Computed values

When a neutral Te-site vacancy (V_Te) (site 3 of 4) in MoWTe4 in P-1 (vs. pure elements, 24 atoms/cell) is calculated with PET-OMat-S (machine-learned potential) (remark: doubtful: it includes the strain energy of another functional's geometry), the formation enthalpy is 2.98 eV. When a neutral Zr-on-Ti antisite (Zr_Ti) (site 2 of 3) in ZrTi3Si4 in Pm (vs. pure elements, 32 atoms/cell) is calculated with SevenNet-0 (machine-learned potential), the formation enthalpy is -0.02 eV. Measurements on Al2O3 (phase not stated) find an electron affinity of 1 eV. We ran DFT-PBE on the (11-20) surface of Al2O3 (alumina) in R-3 (7.2 Å slab) and found that its conduction band minimum below the vacuum level is 3.61 eV. We ran DFT-PBE on the (110) surface of B2 cesium hydride (10.9 Å slab) and found that its conduction band minimum below the vacuum level is 0.79 eV. We ran DFT-PBEsol on neutral interstitial O (O_i) in In5As4Sb in Cm (30-site supercell) and found that its calculated electronic gap between occupied and empty levels is 0.000 eV. When the (11-20) surface of Cs4CdAsP in R3m (15.5 Å slab) is calculated with DFT-PBEsol, the calculated Eg is 0.48 eV. When Sb on a lattice site (Sb_S) in S (sulfur) in P3_121 (1/27 substitution) is calculated with AM05 (remark: doubtful: it includes the strain energy of another functional's geometry), the substitution energy E_sub is 0.64 eV. When ZrSn3Se3S5 in P1 is calculated with DFT (LDA) (remark: doubtful: it includes the strain energy of another functional's geometry), the formation energy from the elements is -0.65 eV per atom. When a sheet of alpha-SnO in P4/nmm (2 layers) is calculated with DFT (LDA), the energy of cleavage is 0.57 J m⁻². We ran DFT-PBE on Sn incorporated on the In sublattice (Sn_In) in Sc2InN3 in P-3m1 (1/6 substitution) and found that its substitution energy E_sub is 0.30 eV. Experiment gives Si2N2O (Cmc21) a formation enthalpy of -888 kJ/mol, or -1.84 eV/atom (powder, 298.15 K, Knudsen-cell mass spectrometry). When Si2N2O in Cmc21 is calculated with SevenNet-0+D3(BJ) (machine-learned potential), the formation energy from the elements is -1.75 eV per atom. We ran DFT-PBEsol on the (100) surface of FeB-type hafnium monosilicide (10.3 Å slab) (remark: doubtful: it includes the strain energy of another functional's geometry) and found that its E_surf is 2.75 J m⁻². When a neutral Cu-on-Al antisite (Cu_Al) in Cu2AlGaS4 in I-4 (32-site supercell) is calculated with PBE+D3(BJ) (remark: doubtful: the moment doesn't fit the electron count, so bands are partly filled on this k-mesh), the calculated largest energy gap near the Fermi level is 1.175 eV and the calculated electronic gap between occupied and empty levels is 0.000 eV. When the (100) surface of ZrCuSiAs in P4/nmm (3.6 Å slab) is calculated with DFT-PBEsol, the density of states N(E) averaged over approximately EF ± 0.2 eV is 0.681 states/eV per atom. When InGa3Se2S2 in Pm is calculated with SevenNet-0+D3(BJ) (machine-learned potential), the lowest optical phonon frequency at Γ (imaginary shown as negative) is 35.70 1/cm. When the (010) surface of monoclinic titanium monoxide (4.1 Å slab) is calculated with DFT (LDA), the density of states N(E) averaged over approximately EF ± 0.2 eV is 0.518 states/eV per atom. When GeSb2Se4 in R3m is calculated with rev-vdW-DF2, the lattice parameter a is 4.023 Å, the cell length c is 39.03 Å, the theoretical density is 5.755 g/cc, the mean NN distance is 2.792 Å and the mean interlayer distance is 13.01 Å. When the (100) surface of In2AlP2Sb in I4mm (5.6 Å film) is calculated with DFT-PBE, the E_surf is 0.43 J m⁻². When SrCa2Ga3Ge3H3 in R3 is calculated with DFT-PBEsol, the isotropic aggregate VP is 4.860 km s⁻¹, the polycrystalline shear wave velocity is 3.004 km s⁻¹ and the ΘD (elastic) is 379.9 K. We ran DFT (LDA) on InVSe4 in P2/m and found that its density of states N(E) averaged over approximately EF ± 0.2 eV is 0.588 states/eV per atom and its max. atomic spin moment ms is 0.000 μB. When the (001) surface of tetragonal silver(II) oxide (11.5 Å slab) is calculated with DFT-PBEsol, the E_surf is 0.77 J m⁻². We ran revPBE on a neutral Mo-site vacancy (V_Mo) in MoB4 (molybdenum tetraboride) in Immm (supercell of 25 atoms, under molybdenum-rich conditions) (remark: doubtful: it includes the strain energy of another functional's geometry) and found that its formation enthalpy is 4.63 eV. When BiPTa2O4S4 in Cm is calculated with PBE+D3(BJ), the lattice parameter a is 10.85 Å, the unit-cell edge length b is 6.730 Å, the cell length c is 6.893 Å, the theoretical density is 5.929 g/cc, the mean NN distance is 2.060 Å and the lattice parameter β (conventional cell) is 117.9 degrees. When W2MoO9 in P-3m1 is calculated with PET-OMAD-S (machine-learned potential), the G_VRH is 120.5 GPa, the isotropic Young's modulus in the Voigt–Reuss–Hill (VRH) scheme is 307.0 GPa, the C11 is 382.4 GPa, the C12 is 114.4 GPa, the C13 is 183.7 GPa and the C33 is 313.1 GPa. We ran PW91 on HfTiSi4 in F222 and found that its density of states N(E) averaged over approximately EF ± 0.4 eV is 0.345 states/eV per atom. We ran DFT-PBEsol on GeSc2SeTe3 in Imm2 and found that its formation energy from the elements is -0.89 eV per atom. When Tl4SeS3 in Fmm2 is calculated with DFT (r2SCAN), the volume per atom is 27.5 A^3/atom. We ran DFT-PBEsol on a neutral Co-site vacancy (V_Co) in IrCoAl2 in P4/mmm (32-site supercell) and found that its average outward displacement of the defect's nearest neighbors is -0.049 Å and its greatest distance moved by any host atom is 0.049 Å. We ran HSE06@PBE on Ge4SOSeTe in Pm and found that its calculated Eg is 0.78 eV. We ran DFT (r2SCAN) on HfGeSnSiO8 in I-4m2 and found that its average electron effective mass is 0.29 m₀. We ran DFT-PBE on Cl incorporated on the S sublattice (Cl_S) in marcasite iron disulfide (+2% biaxial strain in the (001) plane, 1/16 doping) and found that its total spin magnetic moment of the cell is 1 μB and its max. atomic spin moment ms is 0.224 μB. When Li2GeSe3 in Cc is calculated with AM05 (remark: doubtful: it includes the strain energy of another functional's geometry), the formation energy from the elements is -0.76 eV per atom.